cubic Tm₄Pt₇Al₆ (Im3̄m) by PBE -> crystallographic density D_x 12.10 g/cm3, energy relative to competing phases 3 meV per atom, electronic density of states at the Fermi level N(E_F) 0.41 per eV per atom
rhombohedral Li₈SiAs (R3̄m) by PBE -> volume 15.2 Å3/atom
orthorhombic CsLu₃O₅ (Cmcm) by r²SCANh -> calculated bandgap energy 4.70 eV
Tb2NiSb4 (P-4m2), compare: elements by LDA (remark: 4f levels left out) -> LDA equilibrium volume 23.38 Å3/atom, formation energy in the local density approximation -0.819 eV/atom
triclinic Cs₂Be₂(SO₄)₃ (P1) by r²SCAN -> volume 15.9 Å3/atom
Rb2EuCuCl6 (I4/mmm) by r²SCAN+rVV10 (remark: the magnetic order is undecided) -> maximum local moment m_max 6.45 μ_B, saturation magnetization 0.25 T, spin polarization ratio at the Fermi energy (absolute value) 100 %
TiO2(B) (C2/m) by HSE06 -> volume 11.8 Å3/atom; vs lab value: TiO2 (P42/mnm): volume 10.41 Å³/atom (diffraction)
trigonal Na₂PtC₂ (P3̄m1) by r²SCAN+rVV10 -> crystallographic density D_x 4.97 g/cm3, energy relative to competing phases 24 meV per atom, cohesive energy E_c 4.85 eV/atom
orthorhombic BaHS(OH) (Pnma) by r²SCAN+rVV10 -> net magnetization 0.00 Bohr magnetons per atom
Bi2O3 (Iba2) by r²SCAN+rVV10 -> crystallographic density D_x 9.08 g/cm3, cohesive energy E_c 4.02 eV/atom; vs lab value: Bi2O3 (P21/c): cohesive energy 1735.6 kJ/mol (298.15 K, enthalpy of atomisation at 298 K); Bi2O3 (α (bismite), P21/c): density 9.37 g/cm³ (calculated from unit cell, X-ray density)
monoclinic SbBO₃ (Pc) by rev-vdW-DF2 -> volume 13.6 Å3/atom
trigonal Ba₈Sr₄Au₃ (P3̄m1) by r²SCAN -> maximum local moment m_max 0.09 μ_B, saturation magnetization 0.03 T, spin polarization ratio at the Fermi energy (absolute value) 3 %, lowest energy among non-FM spin configurations, referenced to FM 39 meV per magnetic atom
cubic Tl₂SiF₆ (Fm3̄m) by r²SCAN -> formation energy from the elements -2.87 eV/atom
rhombohedral La₃AgNiO₆ (R3̄c) by r²SCAN -> maximum local moment m_max 1.61 μ_B, saturation magnetization 0.00 T, lowest energy among non-FM spin configurations, referenced to FM -1 meV per magnetic atom
LiPb2O2Cl (Cm), species: H2O by r²SCAN+rVV10 -> −ΔE_rxn for H₂O uptake 1.35 eV per molecule, first-step H₂O uptake by mass 1.4 %
tetragonal Rb₂MnS₄ (I4₁/amd) by r²SCAN -> crystallographic density D_x 2.68 g/cm3, energy relative to competing phases 152 meV per atom, cohesive energy E_c 3.24 eV/atom
tetragonal Tl₂MnSnTe₄ (I4̄2m) by r²SCAN -> calculated E_g^dir 0.90 eV
orthorhombic ScAuGa (Pnma) by r²SCAN -> shear elastic modulus 52 GPa, Young's modulus E 135 GPa
BaCrSiO4 (Pmn21) by r²SCAN+U -> formation energy from the elements -2.78 eV/atom
orthorhombic Sc₄B₅C₃ (Pmm2) by PBE -> calculated bandgap energy 0.00 eV
CaGaSn (P63/mmc) by r²SCAN+rVV10 -> incompressibility 49 GPa
rhombohedral CsRb₂YF₆ (R3) by r²SCAN -> volume 21.8 Å3/atom
trigonal Y₂FeBr₂ (P3̄m1), without spin polarization by r²SCAN+rVV10 -> crystallographic density D_x 5.12 g/cm3, cohesive energy E_c 4.11 eV/atom, electronic density of states at the Fermi level N(E_F) 1.216 per eV per atom
monoclinic Fe₃Cr₈S₁₆ (C2/m) by r²SCAN -> crystallographic density D_x 3.91 g/cm3, energy relative to competing phases 31 meV per atom, cohesive energy E_c 4.20 eV/atom, electronic density of states at the Fermi level N(E_F) 0.17 per eV per atom